[r2SCAN] rock-salt sodium fluoride, under biaxial strain of +3% in the (111) plane: mean atomic volume = 12 Å³ per atom [measured: unstrained NaF (Fm-3m): volume = 12.49 Å³/atom (341 K, diffraction)]
[SCAN+rVV10] Sn2ZrHf3 (#115): mean atomic volume = 22 Å³ per atom
[rVV10] β-diarsenic tritelluride: mean atomic volume = 30 Å³ per atom [measured: As2Te3 (C2/m): volume = 28.35 Å³/atom (300 K, diffraction)]
[PBEsol] K2TeCl4I2 (#139), pressure: 4.5 GPa: mean atomic volume = 28 Å³ per atom
[LC-ωPBE] full-Heusler NbFe2Al (Fm-3m), +2% biaxial strain in the (110) plane: mean atomic volume = 13 Å³ per atom
[vdW-DF-cx] Cd2Ge2AsP3 (#5), +1% axial strain in the [100] direction: mean atomic volume = 23 Å³ per atom
[LDA] ZnGeSe2 (#156): mean atomic volume = 22 Å³ per atom
[SCAN+rVV10] MoTa5 (#164): mean atomic volume = 17 Å³ per atom
[PBEsol] Sn3Si5GeC3 (#8), under biaxial strain of +3% in the (001) plane: mean atomic volume = 19 Å³ per atom
[PBEsol] Zn2CdMgTeS3 (#8): mean atomic volume = 23 Å³ per atom
[PET-MAD-S 1.6 (machine-learned potential)] Ir2WSi2 (#164) (remark: doubtful: it relaxed to a cell whose proportions differ from the given one's by over 8%): mean atomic volume = 15 Å³ per atom
[HSE06+D3] ZrTi2Se3H3I3 (Cm): mean atomic volume = 19 Å³ per atom
[HSE06] Cr2AgScO8 (#119), pressure: 2.5 GPa: mean atomic volume = 12 Å³ per atom
[PBEsol] RhZr2Mg (#99): mean atomic volume = 19 Å³ per atom
[r2SCAN] Ba4MgSe5 (R-3m): mean atomic volume = 33 Å³ per atom
[PBEsol] NaLiSrBr4 (Cm), at 4 GPa: mean atomic volume = 25 Å³ per atom
[GFN1-xTB (tight binding)] Al3GaAs3Sb (#156): mean atomic volume = 23 Å³ per atom
[r²SCAN+SOC] Pt2Cd (P-3m1): mean atomic volume = 16 Å³ per atom
[MACE-MPA-0 (machine-learned potential)] Y3Tl3S3TeSe2 (Cm): mean atomic volume = 29 Å³ per atom
[WC] BiAgSr (#109), pressure: 2 GPa: mean atomic volume = 29 Å³ per atom [measured: BiAgSr (P63/mmc) at ambient pressure: volume = 29.10 Å³/atom (diffraction)]
[PBEsol] AlB2-type tantalum diboride: mean atomic volume = 9 Å³ per atom [measured: volume = 8.98 Å³/atom (diffraction)]
[PBEsol] NbLiSO6 (#146): mean atomic volume = 10 Å³ per atom
[r2SCAN] Al3InSb4 (#156), under biaxial strain of +3% in the (11-20) plane: mean atomic volume = 32 Å³ per atom
[PBEsol] CuAgTiHf (#99): mean atomic volume = 16 Å³ per atom